DFT results

When Co2Cu (space group I4/mmm) is calculated with DFT-PBE, the E$_{form}$ is 0.1 eV/atom.

We ran DFT-r2SCAN on ScZrPd$_{4}$ (space group F-43m, no. 216) (remark: doubtful: it includes the strain energy of another functional's geometry) and found that its E$_{form}$ is -0.6 eV/atom.

When BaAl$_{2}$SnO$_{6}$ (space group R32, no. 155) is calculated with MACE-MPA-0+D3(BJ) (machine-learned potential), the E$_{form}$ is -2.5 eV/atom.

When GaB$_{5}$N$_{5}$P (space group P3m1, no. 156) is calculated with PET-OMat-S (machine-learned potential) (remark: doubtful: it includes the strain energy of another functional's geometry), the E$_{form}$ is -0.3 eV/atom.

When ScYAl$_{2}$As$_{4}$ (space group I4/mmm, no. 139) is calculated with DFT-r2SCAN, the E$_{form}$ is -0.9 eV/atom.

As measured, TiMn2 (P63/mmc) has a formation enthalpy of -87 kJ/mol, or -0.3 eV per atom (give or take 0.023, at 298 K, by drop calorimetry). We ran revTPSS on TiMn2 (space group P63/mmc) and found that its E$_{form}$ is -0.3 eV/atom.

When CdRuPSb (space group R3m, no. 160) is calculated with DFT-r2SCAN (remark: doubtful: it includes the strain energy of another functional's geometry), the E$_{form}$ is 0.0 eV/atom.

When Cs2Zn3N2Se (space group P6/mmm) is calculated with DFT-PBE, the E$_{form}$ is -0.1 eV/atom.

When TiRu$_{2}$In (space group P4/mmm, no. 123) is calculated with DFT-PBEsol, the E$_{form}$ is -0.4 eV/atom.

When BaZrO3 (Pm-3m) is measured, the formation enthalpy is -1779.5 kJ/mol (298 K). We ran MACE-MPA-0 (machine-learned potential) on cubic perovskite BaZrO$_{3}$ (started as P4mm) and found that its E$_{form}$ is -3.4 eV/atom.

When Gd$_{4}$Pt$_{7}$Si$_{2}$ (space group Pbam, no. 55) is calculated with PBE+U, the E$_{form}$ is -1.1 eV/atom.

We ran DFT-PBEsol on LiAuO2 (space group C2/c) and found that its E$_{form}$ is -0.9 eV/atom.

We ran DFT (LDA) on CsRbIn$_{2}$BrCl$_{5}$ (space group Imm2, no. 44) and found that its E$_{form}$ is -1.6 eV/atom.

When BaGa$_{2}$H$_{2}$ (space group P-3m1, no. 164) is calculated with SCAN, the E$_{form}$ is -0.5 eV/atom.

When Al$_{6}$P$_{4}$SbAs (space group Cm, no. 8) is calculated with DFT-PBEsol, the E$_{form}$ is -0.5 eV/atom.

We ran MACE-MPA-0 (machine-learned potential) on ordered Ge$_{0.1}$Si$_{0.9}$ (space group I-4m2, no. 119) and found that its E$_{form}$ is 0.0 eV/atom.

When Sn$_{2}$SbNbO$_{6}$ (space group Pmm2, no. 25) is calculated with DFT (LDA) (remark: doubtful: it includes the strain energy of another functional's geometry), the E$_{form}$ is -1.8 eV/atom.

We ran DFT-PBE on CoNiSi4 (space group Fd-3m) and found that its E$_{form}$ is -0.4 eV/atom.

We ran r2SCAN+rVV10 on Mg$_{2}$Ti$_{3}$O$_{8}$ (space group P6$_{3}$mc, no. 186) (remark: doubtful: it includes the strain energy of another functional's geometry) and found that its E$_{form}$ is -3.3 eV/atom.

When Zr$_{3}$Ta$_{2}$ (space group P3m1, no. 156) is calculated with DFT-PBEsol, the E$_{form}$ is 0.2 eV/atom.

When YGa$_{2}$AlP$_{4}$ (space group Pm, no. 6) is calculated with DFT (LDA), the E$_{form}$ is -0.5 eV/atom.

We ran vdW-DF on Pd$_{3}$PtGe$_{2}$Ga$_{2}$ (space group Pm, no. 6) (remark: doubtful: it includes the strain energy of another functional's geometry) and found that its E$_{form}$ is -0.3 eV/atom.

When VSi$_{3}$C$_{4}$ (space group P3m1, no. 156) is calculated with DFT-PBE (remark: doubtful: it includes the strain energy of another functional's geometry), the E$_{form}$ is -0.1 eV/atom.

We ran SCAN on CaPbHfTiO$_{6}$ (space group P-42$_{1}$m, no. 113) (remark: doubtful: it includes the strain energy of another functional's geometry) and found that its E$_{form}$ is -3.1 eV/atom.

When MoPt$_{5}$ (space group Cm, no. 8) is calculated with DFT (LDA), the E$_{form}$ is -0.2 eV/atom.

When Tm$_{4}$Mn$_{12}$Ge (space group Im-3m, no. 229) is calculated with DFT-PBE, the E$_{form}$ is 0.2 eV/atom.

We ran DFT-r2SCAN on Zr$_{7}$N$_{4}$O$_{8}$ (space group P-1, no. 2) and found that its E$_{form}$ is -3.1 eV/atom.

When NbRu$_{11}$ (space group R32, no. 155) is calculated with PET-MAD-S 1.6 (machine-learned potential), the E$_{form}$ is 0.0 eV/atom.

As measured, Cu3Al (phase not stated) has a formation enthalpy of -16.8 kcal/mol (298 K). We ran WC on Cu$_{3}$Al (space group Pmmm, no. 47) (remark: doubtful: it includes the strain energy of another functional's geometry) and found that its E$_{form}$ is -0.1 eV/atom.

We ran PET-MAD-S 1.6 (machine-learned potential) on ordered Hg$_{0.5}$Zn$_{0.5}$Se (space group P3m1, no. 156) and found that its E$_{form}$ is -0.5 eV/atom.

When ordered Hf$_{0.125}$Ti$_{0.875}$Si (space group Pm, no. 6) is calculated with DFT-PBE, the E$_{form}$ is -0.8 eV/atom.

We ran SevenNet-0 (machine-learned potential) on Ge3As4 (space group I-43d) and found that its E$_{form}$ is 0.1 eV/atom.